formula & space group & case & lab value & functional & remark & result \\
\hline
GaRe$_5$ & Cmmm & (100)-plane biaxial strain: +1.5% & - & DFT-r2SCAN & - & lattice parameter a 3.916 Å; lattice parameter b 11.20 Å; lattice constant c 4.066 Å; ρ 18.64 g cm⁻³; mean nearest-neighbour distance 2.673 Å; distance from rhenium to the closest atom in its first coordination shell 2.599 Å \\
CaTa2O6 & Imm2 & - & - & DFT-r2SCAN & doubtful & hole effective mass m$_h$* harmonically averaged over directions 1.918 mₑ \\
AlGa$_2$ZnCa & I$\bar{4}$m2 & +3% equibiaxial strain in (001), other strain components zero & - & HISS & - & lowest zone-center optical phonon frequency (negative if imaginary) 82.45 cm^-1 \\
Mg$_8$SeTe$_7$ & P3m1 & - & - & r2SCAN+rVV10 & - & hole effective mass m$_h$* harmonically averaged over directions 0.666 mₑ \\
TlKO & R$\bar{3}$m & - & - & MACE-MPA-0+D3(BJ) (machine-learned potential) & - & c$_{11}$ 33.25 GPa; c$_{12}$ 36.41 GPa; c$_{13}$ 20.61 GPa; c$_{33}$ 33.23 GPa; c$_{44}$ 10.82 GPa \\
ZrK$_2$H$_6$ & P$\bar{6}$2m & - & - & DFT-HSE06 & - & electron effective mass 1.45 mₑ \\
GaAlNi$_2$ & P4/mmm & - & - & DFT-HSE06 & - & heat of formation -0.59 eV per atom \\
Ti4ZrV3C4 & R3m & - & - & DFT-HSE06 & - & mean atomic volume 12.6 Å³/atom \\
3R-NbS$_2$ & R3m & - & - & optB88-vdW & - & lowest zone-center optical phonon frequency (negative if imaginary) 208.4 cm^-1 \\
Ni$_3$Pt & R$\bar{3}$m & - & - & EAM (force field) & - & mean atomic volume 11.8 Å³/atom \\
Ga2Al3P5 & Cm & - & - & DFT-HSE06 & - & theoretical bandgap energy 2.28 eV \\
Cu$_3$Ag$_2$Ni & P2/m & - & - & DFT-HSE06 & - & mean atomic volume 13.6 Å³/atom \\
Pb$_4$Mn & Im$\bar{3}$m & - & - & DFT-PBEsol & - & lowest zone-center optical phonon frequency (negative if imaginary) -33.79 cm^-1 \\
Ag$_4$ScMg$_3$ & P4/mmm & - & - & DFT-PBEsol & - & bulk modulus B 76 GPa \\
Sn$_3$InAgAu & Pmm2 & - & - & DFT-PBEsol & - & DOS near E$_F$ (about ±0.4 eV) 0.413 states/eV per atom; maximum zone-centre phonon frequency ω$_{max}$ of the modelled cell 146.9 cm^-1; mixing energy relative to AuAgIn$_4$ and AuAgSn$_4$ in the P4/mmm structure 0.014 meV atom⁻¹ \\
In3Al2N2As3 & R3m & on the lattice of In3Al2N2P3 & - & DFT-HSE06 & - & theoretical bandgap energy 0.00 eV \\
Ga2AlAsSe2S & Cm & - & - & LDA+SOC & - & electron effective mass 0.10 mₑ \\
Si2N2O & Cmc21 & -1% uniaxial strain along [001] & - & DFT-PBEsol & - & lowest zone-center optical phonon frequency (negative if imaginary) 183.9 cm^-1; lattice thermal conductivity (κ$_{xx}$ + κ$_{yy}$ + κ$_{zz}$)/3 at room temperature 76.99 W/(m·K); orientation-averaged phonon thermal conductivity at room temperature for isotopically pure material 78.14 W/(m·K) \\
AlGa$_2$As$_3$ & Cmc2$_1$ & - & - & optPBE-vdW & - & mean atomic volume 23.9 Å³/atom \\
AlCuW & Imma & - & - & DFT-HSE06 & - & DOS near E$_F$ (about ±0.2 eV) 0.225 states/eV per atom \\
AlPO4 & Cmmm & - & AlPO4 (berlinite, P3121): formation enthalpy -1733.4 kJ/mol (298.15 K) & DFT-HSE06 & - & heat of formation -2.49 eV per atom \\
SrBaO2 & I41/amd & - & - & SOGGA11 & - & theoretical direct band gap 2.577 eV \\
CaMgO$_2$ & Pmmn & - & - & DFT (LDA) & - & mean atomic volume 11.1 Å³/atom \\
InAu$_4$Sr & F$\bar{4}$3m & - & - & HISS+SOC & - & DOS near E$_F$ (about ±0.2 eV) 0.476 states/eV per atom \\
Mg$_5$S$_3$Se$_2$ & Cm & (001)-plane biaxial strain: +2.4% & - & DFT (LDA) & - & energy difference ΔE with respect to the unstrained lattice 4.873 meV atom⁻¹; mean biaxial stress (tension positive) 1.390 GPa \\
MgHg3Te4 & P-4m2 & - & - & DFT-r2SCAN & - & mean atomic volume 35.0 Å³/atom \\
Zn$_3$Pt$_2$Sr & P6/mmm & +3.38% shear, axes [11$\bar{2}$0] and [1$\bar{1}$00] & - & r2SCAN+SOC & - & DOS near E$_F$ (about ±0.2 eV) 0.340 states/eV per atom; energy difference ΔE with respect to the unstrained lattice 2.733 meV atom⁻¹; τ 1.392 GPa \\
OsK$_2$O$_2$Cl$_4$ & I4/mmm & - & volume 23.76 Å³/atom (diffraction) & DFT-HSE06 & - & mean atomic volume 25.0 Å³/atom \\
L12 Al$_3$Ta & - & - & - & DFT-HSE06 & without LO-TO splitting & highest Γ-point phonon frequency 338 cm^-1 \\
BiPbAu & P3m1 & - & - & DFT-HSE06 & doubtful: it relaxed to a cell whose proportions differ from the given one's by over 8% & bulk modulus B 30 GPa \\
Au$_3$Ni & P4/mmm & (001)-plane biaxial strain: -4.5% & - & EAM (force field) & - & mean atomic volume 15.3 Å³/atom \\
ordered ZrS0.5Se0.5Te & R3m, no. 160 & - & - & rVV10 & - & theoretical bandgap energy 0.29 eV \\